Calculated properties

PBEsol predicts that Mg2Pt9Ni (space group P4/mmm, no. 123) (remark: without LO-TO splitting) has a top zone-centre optical mode of 293 cm⁻¹. PET-OMat-S (machine-learned potential) predicts that Cd5SnS5Se (space group Pm, no. 6) (remark: without LO-TO splitting) has a top zone-centre optical mode of 239 cm⁻¹. PBEsol gives GaAl2PAs2 (space group Imm2, no. 44) (biaxially strained by -2% in the (100) plane) (remark: without LO-TO splitting) a top zone-centre optical mode of 445 cm⁻¹. PET-OMat-S (machine-learned potential) gives Mn2FeGa (space group F-43m) (remark: without LO-TO splitting) a top zone-centre optical mode of 264 cm⁻¹. SevenNet-l3i5 (machine-learned potential) gives Pt2Pd3Ni3 (space group Pmmm) (remark: without LO-TO splitting) a top zone-centre optical mode of 240 cm⁻¹. MACE-MPA-0 (machine-learned potential) gives CoPt5Zn4 (space group P4/mmm, no. 123) (remark: without LO-TO splitting) a top zone-centre optical mode of 210 cm⁻¹. HSE06 gives Pt2NiAl4 (space group R-3m) (remark: without LO-TO splitting) a top zone-centre optical mode of 339 cm⁻¹. SevenNet-0+D3(BJ) (machine-learned potential) predicts that CaS2C2O6Br6 (space group R-3) (remark: without LO-TO splitting) has a top zone-centre optical mode of 1167 cm⁻¹. PET-OMAD-S (machine-learned potential) gives Ti5NbC3 (space group P31m, no. 157) (remark: without LO-TO splitting) a top zone-centre optical mode of 667 cm⁻¹. MACE-MPA-0 (machine-learned potential) gives ZrFeSi (space group P4/nmm, no. 129) (remark: doubtful: it relaxed to a cell whose proportions differ from the given one's by over 8%; without LO-TO splitting) a top zone-centre optical mode of 360 cm⁻¹. r2SCAN+D3(BJ) gives C6H3I3 (space group P212121, no. 19) (at 6 GPa) (remark: without LO-TO splitting) a top zone-centre optical mode of 3210 cm⁻¹. PET-OMat-S (machine-learned potential) gives Cd6S5Se (space group P31m, no. 157) (remark: without LO-TO splitting) a top zone-centre optical mode of 275 cm⁻¹. PBEsol predicts that Sr2Pd4As3Sb (space group P-4m2, no. 115) (remark: without LO-TO splitting) has a top zone-centre optical mode of 217 cm⁻¹. PET-OMat-S (machine-learned potential) predicts that Ca2Zr2S3O3 (space group Fmm2, no. 42) (remark: without LO-TO splitting) has a top zone-centre optical mode of 687 cm⁻¹. PET-OMAD-S+D3(BJ) (machine-learned potential) predicts that CClN (space group I4mm) (at 4 GPa) (remark: without LO-TO splitting) has a top zone-centre optical mode of 2232 cm⁻¹. Measurements on CClN (Pmmn) at ambient pressure find a highest zone-centre phonon of 2210 cm⁻¹ (polycrystal, 78 K, Raman). PBEsol predicts that KPtH3 (space group P63/mmc, no. 194) (remark: without LO-TO splitting) has a top zone-centre optical mode of 1544 cm⁻¹. PET-OMat-S (machine-learned potential) gives Ca2Zn4AlSi3 (space group C222, no. 21) (remark: without LO-TO splitting) a top zone-centre optical mode of 274 cm⁻¹. PBEsol gives Mg3Be3Se5Te (space group P3m1, no. 156) (remark: without LO-TO splitting) a top zone-centre optical mode of 545 cm⁻¹. MACE-MPA-0 (machine-learned potential) gives TiFe2In (space group P4/mmm, no. 123) (remark: without LO-TO splitting) a top zone-centre optical mode of 259 cm⁻¹. PBEsol predicts that B6As5Sb (space group Pm, no. 6) (remark: without LO-TO splitting) has a top zone-centre optical mode of 724 cm⁻¹. HSE06 predicts that TiNbN (space group P4/nmm, no. 129) (remark: without LO-TO splitting) has a top zone-centre optical mode of 618 cm⁻¹. PBEsol gives MnNi2Al5 (space group I4/mmm) (remark: without LO-TO splitting) a top zone-centre optical mode of 374 cm⁻¹. N12 predicts that BaCF (space group C2/m, no. 12) (remark: without LO-TO splitting) has a top zone-centre optical mode of 1930 cm⁻¹. PBEsol predicts that β-silicon carbide (remark: without LO-TO splitting) has a top zone-centre optical mode of 786 cm⁻¹. Measurements on it find a highest zone-centre phonon of 797.5 cm⁻¹ (3C (zinc blende), 292 K, FTIR reflectance).